First-principles data

Calculations on Ba3InO (Pm-3m) with HSE yield an average volume per atom of 33 Å3/atom.
Calculations on TaRh6Al5 (Cmmm) with r²SCAN yield an average volume per atom of 14 Å3/atom.
With MACE-MPA-0+D3(BJ) (machine-learned potential), we obtain for Cs3Cu2I (P4/mmm) an average volume per atom of 42 Å3/atom.
Calculations on GaAl4N2P3 (I-4m2) (uniaxial [001] strain of +0.5%) with GGA-PBEsol yield an average volume per atom of 16 Å3/atom.
Calculations on Fe4CoNi2 (Fmm2) ((001) in-plane biaxial strain of +1%) with PET-OMat-S (machine-learned potential) yield an average volume per atom of 11 Å3/atom.
Calculations on BaMgTe2 (P4/mmm) with HSE yield an average volume per atom of 36 Å3/atom.
With GGA-PBEsol, we obtain for Eu2AgAuAs2 (P-6m2) an average volume per atom of 22 Å3/atom.
Calculations on stannite-type Cu2HgSnS4 ((001) in-plane biaxial strain of -1%) with PET-OMat-S (machine-learned potential) yield an average volume per atom of 22 Å3/atom.
Calculations on PbTe (lead(II) telluride) (Cmcm) with rev-vdW-DF2 yield an average volume per atom of 34 Å3/atom. Experimentally, PbTe (Fm-3m) has a volume of 33.90 Å³/atom (diffraction).
With HSEsol, we obtain for Ru2FeNiAl4 (P4mm) an average volume per atom of 13 Å3/atom.
With GGA-PBEsol, we obtain for wurtzite-stannite Ag2HgSnSe4 (uniaxial [010] strain of +3%) an average volume per atom of 28 Å3/atom. Experiment gives unstrained Ag2HgSnSe4 (Pmn21) a volume of 27.13 Å³/atom (diffraction).
With HISS, we obtain for Ba3Ag2P4 (C2/m) an average volume per atom of 25 Å3/atom.
With PBEsol+D3, we obtain for KZn4As3 (P4/mmm) an average volume per atom of 20 Å3/atom.
Calculations on hcp manganese metal (P6_3/mmc) (under a pressure of 10 GPa, initially hexagonal close-packed) with WC yield an average volume per atom of 10 Å3/atom. In experiments on Mn (I-43m) at ambient pressure, the volume is 12.20 Å³/atom (diffraction).
Calculations on Hf4Ni4BiSb3 (Fmm2) with rVV10 yield an average volume per atom of 22 Å3/atom.
Calculations on TiAu4 (I4/m) with r²SCAN yield an average volume per atom of 17 Å3/atom.
Calculations on SrPdGe3 (I4mm) with PET-OMAD-S (machine-learned potential) yield an average volume per atom of 20 Å3/atom.
With HSE06+D3, we obtain for SBr3 (Cm) an average volume per atom of 32 Å3/atom.
Calculations on MnFe2Al4 (R-3m) (at 15 GPa) with GGA-PBEsol (remark: doubtful) yield an average volume per atom of 12 Å3/atom.
With HSE, we obtain for ScV2 (P6/mmm) ((0001) in-plane biaxial strain of +2%) an average volume per atom of 17 Å3/atom.
Calculations on LuSeO3F (P-1) ((001) in-plane biaxial strain of -1.5%) with GGA-PBEsol yield an average volume per atom of 15 Å3/atom.
Calculations on ZnGa2GeO6 (P-3m1) with SevenNet-l3i5+D3(BJ) (machine-learned potential) yield an average volume per atom of 11 Å3/atom.
With PET-MAD-S 1.6 (machine-learned potential), we obtain for ordered Hf0.5Ti0.5O2 (P-42_1m) ((001) in-plane biaxial strain of +1.6%) an average volume per atom of 12 Å3/atom.
Calculations on Cu6InSn (P-6m2) ((0001) in-plane biaxial strain of -1.5%) with PET-OMat-S (machine-learned potential) yield an average volume per atom of 14 Å3/atom.